With DFT (r2SCAN), we obtain for monoclinic Pd7Ag3 intermetallic (#12) a net magnetic moment μ of 0.09 μB/atom.
Calculations on rhombohedral indium chromium oxide (In3CrO6) (#148) with r²SCAN+U yield a net magnetic moment μ of 0.00 μB/atom.
With DFT (r2SCAN), we obtain for La6RuSn2 (P-62m) a net magnetic moment μ of 0.13 μB/atom.
Calculations on orthorhombic silver bismuth ruthenium oxide (AgBi2RuO8) (#65) with DFT (r2SCAN) yield a net magnetic moment μ of 0.00 μB/atom.
With DFT (r2SCAN), we obtain for monoclinic Sr2Co2Si2C (#12) a net magnetic moment μ of 0.00 μB/atom.
With DFT (r2SCAN), we obtain for Sr5Cd3 (I4/mcm) a net magnetic moment μ of 0.00 μB/atom.
With DFT (r2SCAN), we obtain for cubic copper scandium oxide (Cu6ScO8) (#225) a net magnetic moment μ of 0.06 μB/atom.
With DFT (r2SCAN), we obtain for tetragonal lanthanum cobalt silver nitride (La2CoAgN) (#123) a net magnetic moment μ of 0.00 μB/atom.
With DFT (r2SCAN), we obtain for orthorhombic VRh5Pt6 intermetallic (#71) a net magnetic moment μ of 0.05 μB/atom.
With DFT (r2SCAN), we obtain for orthorhombic Sc6CoRh2 intermetallic (#69) a net magnetic moment μ of 0.35 μB/atom.
Calculations on monoclinic rubidium yttrium iron bromide (RbYFeBr6) (#5) with r²SCAN+U+rVV10 yield a net magnetic moment μ of 0.00 μB/atom.
With DFT (r2SCAN), we obtain for SrCaCuS3 (Cmcm) a net magnetic moment μ of 0.00 μB/atom.
With DFT (r2SCAN), we obtain for tetragonal YFeRh4Ga2 intermetallic (#123) a net magnetic moment μ of 0.56 μB/atom.
Experimentally, Fe5B2P (I4/mcm) has a saturation moment per atom of 1.075 μB (tetragonal Cr5B3-type, single crystal, magnetisation). Calculations on tetragonal Fe5B2P (#140) with DFT (r2SCAN) yield a net magnetic moment μ of 1.39 μB/atom.
With DFT (r2SCAN), we obtain for YCo2Rh2B4 (P42mc) a net magnetic moment μ of 0.00 μB/atom.
With DFT (r2SCAN), we obtain for Cr3PtN (P-4m2) a net magnetic moment μ of 0.00 μB/atom.
Calculations on orthorhombic cerium gadolinium aluminum oxide (CeGdAl2O6) (#44) with r²SCAN+U yield a net magnetic moment μ of 0.60 μB/atom.
With DFT (r2SCAN), we obtain for trigonal potassium palladium plutonium oxide (K3PdPu2O9) (#164) a net magnetic moment μ of 0.33 μB/atom.
Calculations on monoclinic chromium cobalt phosphide (Cr3CoP4) (#6) with DFT (r2SCAN) yield a net magnetic moment μ of 0.39 μB/atom.
With DFT (r2SCAN), we obtain for Sr5Au2Bi (I4/mcm) a net magnetic moment μ of 0.05 μB/atom.
With DFT (r2SCAN), we obtain for rhombohedral cobalt zinc carbide (Co2ZnC) (#160) a net magnetic moment μ of 0.00 μB/atom.
Calculations on orthorhombic cesium beryllium chromium selenide (CsBeCrSe3) (#63) with r²SCAN+rVV10 yield a net magnetic moment μ of 0.00 μB/atom.
With DFT (r2SCAN), we obtain for tetragonal Co4Ni4Pt intermetallic (#139) a net magnetic moment μ of 1.19 μB/atom.
Calculations on monoclinic Rb2Cu(CO3)2 (#12) with DFT (r2SCAN) yield a net magnetic moment μ of 0.00 μB/atom.